| Crystal | Space group | Case | lab value | Functional | Remark | Result |
|---|---|---|---|---|---|---|
| TiNb3W3Al | R3 | +1.5% uniaxial strain along [11-20] | - | r2SCAN | - | lattice constant c 8.792 Å; density 11.24 g/cm³; mean distance to the nearest neighbour 2.617 Å; shortest distance from Ti to its first shell of neighbours 2.829 Å; longest distance from Ti to its first shell of neighbours 2.892 Å; mean transverse strain -0.434 % |
| Fe3Si2 | R-3m, #166 | - | - | SCAN+rVV10 | doubtful: it includes the strain energy of another functional's geometry | formation energy -0.26 eV per atom |
| C2CoMn | Pm, #6 | - | - | PBEsol+DMFT | - | largest lasting moment of a d shell in the paramagnet 2.442 μB; largest instantaneous moment of a d shell 2.940 μB |
| niobium carbide | P-6m2, #187 | - | NbC (Fm-3m): volume 11.16 Å³/atom (diffraction) | TPSS | - | volume 11.8 Å³ per atom |
| Ag4Cu2OSSn2Te6 | Cm, #8 | - | - | PBEsol | - | density of states within about 0.4 eV of the Fermi level 0.394 states/eV per atom |
| Cl4H2Sn2 | P21/c, #14 | +1% isotropic strain within the (001) plane | - | r2SCAN+rVV10 | - | calculated smallest direct gap 3.672 eV |
| AlGaN2 | P3m1, #156 | uniaxial [11-20] strain of +2.4% | - | MACE-MPA-0+D3(BJ) (machine-learned potential) | - | volume 11.0 Å³ per atom |
| tin monoxide | Pca21, #29 | - | SnO (P4/nmm): band gap 0.7 eV (indirect, optical absorption) | SCAN+rVV10 | - | calculated band gap 1.83 eV |
| CdCl6InNa | P312, #149 | - | - | PBEsol | - | lowest optical phonon at the zone centre (negative if imaginary) 48.55 cm⁻¹; mean electronic relative permittivity 3.181; long-wavelength refractive index (mean over directions) 1.784; birefringence (extraordinary less ordinary index) -0.094 |
| SeSnTe | P-3m1, #164 | - | - | r2SCAN+D3(BJ) | - | formation energy -0.08 eV per atom |
| F3InNi | Pm-3m, #221 | - | - | HSE06 | - | formation energy -2.10 eV per atom |
| Cs2PdNiH6 | P-3m1 | - | - | r2SCAN | - | elastic constant C13 6.99 GPa; elastic constant C33 136.9 GPa; elastic constant C44 4.97 GPa; Poisson's ratio (Hill average) 0.306; longitudinal speed of sound in a polycrystal 3.102 km/s; transverse speed of sound in a polycrystal 1.642 km/s |
| MoS2Se2V | R3m, #160 | (0001) biaxial strain, ε∥ = -2.4%, ε⊥ = 0 | - | rev-vdW-DF2 | - | magnetic moment 0.12 μB per atom |
| C9H14I6N2O4 | P21, #4 | - | - | r2SCAN+D3(BJ) | doubtful | hole mass (harmonic mean over directions) 3.146 m_e |
| graphite (C) | P63/mmc | -0.75% uniaxial strain along [1-100] | unstrained C (P63/mmc): volume 8.82 Å³/atom (diffraction) | r2SCAN+rVV10 | - | volume 8.6 Å³ per atom |
| CoFe3N4 | P-43m, #215 | - | - | rSCAN | - | reflectance at 589 nm 67.14 %; refractive index at 589 nm 2.958; extinction coefficient at 589 nm 4.511; refractive index at 193 nm 1.147; extinction coefficient at 193 nm 1.717 |